Calculations on Ni8Cr (space group #139) with DFT (PBEsol) yield a lattice parameter along the a axis of 7.348 Å and a c of 3.460 Å.

With DFT (r2SCAN), we obtain for Ru4Zr3Sc (space group #166) a lattice parameter along the a axis of 4.588 Å, a c of 22.47 Å, a density ρ of 8.789 g cm⁻³, a mean nearest-neighbour distance of 2.796 Å and a shortest nearest-neighbor distance of 2.789 Å.

Calculations on CoCrP (space group #62) with DFT (PBEsol) yield a lattice parameter along the a axis of 5.618 Å, a b of 3.485 Å, a c of 6.561 Å, a density ρ of 7.338 g cm⁻³, a mean nearest-neighbour distance of 2.218 Å and a shortest nearest-neighbor distance of 2.160 Å. As measured, CoCrP (Pnma) has a = 5.765, b = 3.552, c = 6.682 Å (cell quoted from ICSD 622489, on the paper's own axes).

Calculations on Pb substituting for Zn in ZnO (space group F-43m) (1 in 16) with DFT (r2SCAN) yield a lattice parameter along the a axis of 4.607 Å, a mean dopant–neighbour distance over the 4 closest atoms of 2.315 Å and a volume change per atom of 3.641 %.

Calculations on a substitutional tungsten impurity at the yttrium site (W_Y) (17-fold site) in YSi3 (space group #139) (1 in 8) with DFT (r2SCAN) yield a lattice parameter along the a axis of 7.149 Å, a c of 10.89 Å, a mean dopant–neighbour distance over the 17 closest atoms of 3.217 Å and a volume change per atom of -1.500 %.

Calculations on VSiSb (space group #129) with DFT (r2SCAN) yield a lattice parameter along the a axis of 3.542 Å and a c of 7.806 Å.

Calculations on a substitutional bismuth impurity at the tellurium site (Bi_Te) (site 5 of 7) in Zn4Be3Te7 (space group #160) (3.57% Bi) with DFT (r2SCAN) yield a lattice parameter along the a axis of 4.193 Å, a c of 72.02 Å, a mean dopant–neighbour distance over the 4 closest atoms of 2.556 Å and a volume change per atom of 0.255 %.

With DFT (PBEsol), we obtain for a substitutional aluminum impurity at the chromium site (Al_Cr) in rocksalt CrN (12.5% Al) (remark: not the ground state; doubtful) a lattice parameter along the a axis of 4.077 Å, a mean dopant–neighbour distance over the 6 closest atoms of 2.007 Å and a volume change per atom of 2.000 %.

With DFT (r2SCAN), we obtain for Sr4O3F2 (space group #12) a lattice parameter along the a axis of 12.28 Å, a b of 3.632 Å, a c of 9.286 Å, a density ρ of 4.233 g cm⁻³, a mean nearest-neighbour distance of 2.487 Å and a cell angle beta (conventional cell) of 124.2 °.

Calculations on Ni2MgCa2 (space group #12) with DFT (PBEsol) yield a lattice parameter along the a axis of 6.963 Å, a b of 8.710 Å and a c of 4.160 Å.

With DFT (r2SCAN), we obtain for AgInS2 (space group R3m) a lattice parameter along the a axis of 3.825 Å and a c of 20.76 Å.

With hybrid DFT (HSE06), we obtain for Sc substituting for Bi in rhombohedral BiAlO3 (space group R3c) (1 in 8) a lattice parameter along the a axis of 5.331 Å, a c of 13.28 Å, a mean dopant–neighbour distance over the 6 closest atoms of 2.211 Å and a volume change per atom of -2.067 %.

With DFT (r2SCAN), we obtain for Ag substituting for In in Ti5In2Bi (space group I4/mmm) (1 in 8) a lattice parameter along the a axis of 4.190 Å, a c of 16.99 Å, a mean dopant–neighbour distance over the 12 closest atoms of 2.966 Å and a volume change per atom of -0.620 %.

Calculations on a substitutional tungsten impurity at the indium site (W_In) in InAs (1 in 16) with DFT (r2SCAN) yield a lattice parameter along the a axis of 6.093 Å, a mean dopant–neighbour distance over the 4 closest atoms of 2.452 Å and a volume change per atom of -0.756 %.

Calculations on a substitutional titanium impurity at the yttrium site (Ti_Y) (6-fold site) in Ga2Co3Y (space group #191) (1 in 6) with DFT (r2SCAN) (remark: doubtful) yield a lattice parameter along the a axis of 8.704 Å, a c of 4.028 Å, a mean dopant–neighbour distance over the 6 closest atoms of 2.612 Å and a volume change per atom of -1.001 %.

With DFT (r2SCAN), we obtain for Mg substituting for Ag in AgHg2BSe4 (space group I-4) (1 in 4) a lattice parameter along the a axis of 5.923 Å, a c of 11.10 Å, a mean dopant–neighbour distance over the 4 closest atoms of 2.590 Å and a volume change per atom of 0.801 %.

Calculations on a substitutional phosphorus impurity at the nitrogen site (P_N) in BN (space group #216) (1 in 27) with DFT (r2SCAN) yield a lattice parameter along the a axis of 3.654 Å, a mean dopant–neighbour distance over the 4 closest atoms of 1.769 Å and a volume change per atom of 3.475 %.

Calculations on a substitutional cadmium impurity at the aluminum site (Cd_Al) (site 3 of 6) in ordered AlAs0.75Sb0.25 (space group #8) (1 in 24) with DFT (r2SCAN) yield a lattice parameter along the a axis of 13.50 Å, a b of 8.217 Å, a c of 9.786 Å, a mean dopant–neighbour distance over the 4 closest atoms of 2.656 Å and a volume change per atom of 0.798 %.

Calculations on Mo substituting for W (next to 4 Ge and 6 Si) in W5Ge4Si6 (space group I4mm) (20% Mo) with DFT (r2SCAN) yield a lattice parameter along the a axis of 3.256 Å, a c of 39.79 Å, a mean dopant–neighbour distance over the 10 closest atoms of 2.649 Å and a volume change per atom of -0.063 %.

Calculations on RuSe2 (space group #12) with r2SCAN+D3(BJ) yield a lattice parameter along the a axis of 11.51 Å, a b of 7.147 Å, a c of 8.007 Å, a density ρ of 7.251 g cm⁻³, a mean nearest-neighbour distance of 2.437 Å and a cell angle beta (conventional cell) of 133.9 °. Experimentally, RuSe2 (pyrite, Pa-3) has a density of 8.25 g/cm³.

With DFT (PBEsol), we obtain for a (110) film of InPt2Sc (about 9 Å thick) a lattice parameter along the a axis of 4.600 Å, a b of 6.506 Å, a mean nearest-neighbour distance of 2.722 Å and a thickness between the outermost atoms of 7.386 Å.

With DFT (r2SCAN), we obtain for H substituting for O (3-fold site) in M-type LuTaO4 (space group C2/c) (12.5% H) a lattice parameter along the a axis of 6.730 Å, a b of 10.77 Å, a c of 5.057 Å, an average distance from the dopant site to its nearest neighbor of 1.878 Å and a volume change per atom of -0.908 %.

With DFT (r2SCAN), we obtain for Al5NbTi4 (space group #8) a lattice parameter along the a axis of 17.52 Å, a b of 2.896 Å and a c of 6.678 Å.

Calculations on In3NP2 (space group Cm) with DFT (r2SCAN) yield a lattice parameter along the a axis of 17.02 Å, a b of 3.956 Å and a c of 8.005 Å.